Simulation summary

r2SCAN predicts that MgC2O4 (P21/c) has a formation energy of -1.8 eV per atom. Experiment gives MgC2O4 (phase not stated) a formation enthalpy of -1269 kJ/mol (298 K). r²SCAN+rVV10 predicts that B2SO6 (I-42m) has a bulk modulus of 51 GPa. r2SCAN predicts that the (110) facet of Fe2GaB2 (I41/amd) has a work function of 4.6 eV. HSE06 gives BaCu2SnSe4 (Ama2) a calculated band gap of 1.6 eV. Experimentally, it has a band gap of 1.72 eV (powder). r²SCAN+rVV10 predicts that Cd2Zn (P-3m1) has a magnetic moment of 0.0 μB per atom. r²SCAN+D4 predicts that 1T-TiS2 (P-3m1) has a volume of 19 Å³ per atom. Experiment gives TiS2 (P-3m1) a volume of 18.96 Å³/atom (diffraction). r²SCAN+U gives the (101) facet of SrV10O15 (Cmce) an adsorption energy of CO on a metal or metalloid ion of -1.57 eV. r2SCAN gives TaNbSi (P4/mbm) a formation energy of -0.6 eV per atom. r²SCAN+rVV10 gives Na8Li2H(CH3)(CN2)4 (P-1) a magnetic moment of 0.0 μB per atom. r2SCAN gives the (011) facet of Er2RhSi3 (Fddd) a surface energy of 1.3 J/m². a learned potential, harmonic, on a structure that the potential relaxed and DFT didn't gives LiMg2Al2PTe4 (P21) a lowest optical phonon at Γ (negative if imaginary) by a learned potential of 45 cm⁻¹, a highest phonon at Γ without the LO shift by a learned potential of 436 cm⁻¹, a lowest phonon among the waves that double the cell (negative if imaginary) by a learned potential of 30 cm⁻¹, a most imaginary phonon (negative, or 0 if there is none) by a learned potential of 0 cm⁻¹, a top of the phonon spectrum by a learned potential of 452 cm⁻¹ and a mean phonon frequency by a learned potential of 205 cm⁻¹. HSE06 predicts that Mg2ScAlO5 (Cmcm) has a calculated least direct gap of 5.92 eV.